Ca2RhAuN (space group P4/mmm) by PET-OMat-S (machine-learned potential) => C44 28.01 GPa, Poisson's ratio ν_H in the Hill approximation 0.275, longitudinal acoustic velocity (polycrystalline average) 4.504 km s⁻¹, transverse acoustic velocity v_T in polycrystalline form 2.509 km s⁻¹, Debye temperature from elastic constants 309.7 K
SnO (space group P63mc) by r2SCAN+rVV10+SOC => volume per atom 16.6 Å3/atom; vs experimental value: SnO (P4/nmm): volume = 17.48 Å³/atom (diffraction)
Ca2LaNbO6 (space group R3), -1% (0001) biaxial strain by DFT (LDA) => volume per atom 13.6 Å3/atom
Sb3Al2AsN2P2 (space group Cm) by SG4 => formation energy from the elements 0.02 eV/atom
YGeS (space group P4/nmm) by DFT-PBEsol => basal-plane ρλ 10.79 10⁻¹⁶ Ω m², out-of-plane (c-axis) ρλ product 123.9 10⁻¹⁶ Ω m², Poisson's ratio ν_H in the Hill approximation 0.244, longitudinal acoustic velocity (polycrystalline average) 5.486 km s⁻¹, transverse acoustic velocity v_T in polycrystalline form 3.191 km s⁻¹, Debye temperature from elastic constants 387.1 K
Ca3Zn5O8 (space group P3m1) by DFT-r2SCAN => crystallographic density D_x 4.324 g/cm3, mean nearest-neighbour distance 2.005 Å, lattice parameter a 3.427 Å, unit-cell edge length c 21.71 Å, ⟨d⟩ from the Ca site to its 4 NNs 2.176 Å
Pb6S2Se3Te (space group P2/m) by DFT-r2SCAN (remark: without LO-TO splitting) => highest phonon wavenumber at q = 0 (without LO–TO splitting) 205 cm-1
Sn3Te4 (space group R-3m) by r2SCAN+rVV10 => formation energy from the elements -0.25 eV/atom
Mg2Ga3AlO8 (space group R3m), -2.25% (0001) biaxial strain by DD-r2SCANH => calculated bandgap energy 6.84 eV
InGa2Al3As4Sb2 (space group Cm), +3% uniaxial strain along [100] by DFT-r2SCAN => lowest zone-center optical phonon frequency (negative if imaginary) 47.30 cm-1
Ca3PbF8 (space group Pm-3m), +1.6% (001) biaxial strain by B3PW91 => calculated smallest direct gap 7.337 eV
GaBr2I (space group P63/mmc), -1% (11-20) biaxial strain by DFT (LDA) (remark: doubtful: it relaxed to a cell whose proportions differ from the given one's by over 8%) => strain energy 0.605 meV per atom, mean in-plane normal stress in the tension-positive convention -0.245 GPa
In3Al4As7 (space group R3m) by HSE12s+SOC => calculated smallest direct gap 1.401 eV
Sr2ZnIn3 (space group Cm), on the lattice of Sr2MgIn3 by OFR2 => average DOS within approximately ±0.2 eV of the Fermi level 0.376 states/eV per atom
Zn2SnTe4 (space group P-42m) by AM05 => volume per atom 31.1 Å3/atom
BaCu2GeS4 (space group P3121) by DFT-r2SCAN => lowest zone-center optical phonon frequency (negative if imaginary) 48.51 cm-1, average electronic part of the relative permittivity 7.027, orientationally averaged refractive index in the long-wavelength limit 2.651
rock salt TaC by DFT (LDA) => volume per atom 10.8 Å3/atom; vs experimental value: volume = 11.04 Å³/atom (diffraction)
CaCd2C3N6 (space group C2/m) by DFT-HSE06 => calculated bandgap energy 3.75 eV
K2InBiI5Br (space group P1) by DFT-r2SCAN => formation energy from the elements -1.18 eV/atom
In2GaAl2N5 (space group Cm) by DFT-PBEsol => electron effective mass 0.16 m_e
SnPb4S2Te3 (space group Cm) by DFT-PBEsol (remark: doubtful: the gap is so narrow that the bands may be inverted) => harmonic average of the effective mass of holes over crystal directions 0.110 m_e
TiGeO4 (space group F-43m) by PET-OMAD-S (machine-learned potential) (remark: doubtful: the cell and its end members may not have kept one structure) => mixing enthalpy with respect to Fd-3m TiO2 and Fd-3m GeO2 -56.68 meV per atom
Ba2Cu3AgO4 (space group C2/m), under 1.5 GPa pressure by DFT-HSE06 => volume per atom 16.8 Å3/atom
TaCr2 (space group Fd-3m) by DFT (LDA) => lowest zone-center optical phonon frequency (negative if imaginary) 154.5 cm-1
RbKPb2S3 (space group Cm) by DFT (LDA) => Debye temperature from elastic constants 154.4 K
VWSi2C4 (space group P3m1) by PBEsol+DMFT => largest local d moment surviving at long times in the paramagnet 0.105 μ_B, largest instantaneous d-shell magnetic moment 1.674 μ_B, quasiparticle mass renormalization 1.052
LiSr2AgP2 (space group P-6m2) by DFT-HSE06 (remark: doubtful: it includes the strain energy of another functional's geometry) => formation energy from the elements -0.95 eV/atom
Ga2AsN (space group P-4m2) by PET-OMat-S (machine-learned potential) => volume per atom 17.1 Å3/atom
TaAu2 (space group P21/m) by DFT-r2SCAN => average DOS within approximately ±0.4 eV of the Fermi level 0.532 states/eV per atom, maximum zone-centre phonon frequency ω_max of the modelled cell 161.0 cm-1
gamma-FeSi2, under biaxial strain of +3.6% in the (001) plane, other dimensions fixed by DFT (LDA) (remark: doubtful: differences from other cells or methods may come from unequal k-meshes, smearings or other settings; without LO-TO splitting) => highest phonon wavenumber at q = 0 (without LO–TO splitting) 290 cm-1
Mg3Sc4Rh (space group P4/mmm) by DFT-r2SCAN (remark: doubtful: the average over energy may be far from the value at the Fermi level itself, and can even change the other way) => average DOS within approximately ±0.2 eV of the Fermi level 0.811 states/eV per atom
Sn4PbGeS2Te4 (space group Cm) by DFT-r2SCAN (remark: doubtful: this method may have relaxed the cell to another structure than the given one) => mixing enthalpy with respect to P3m1 Sn2GeSTe2 and P3m1 Sn2PbSTe2 -6.060 meV per atom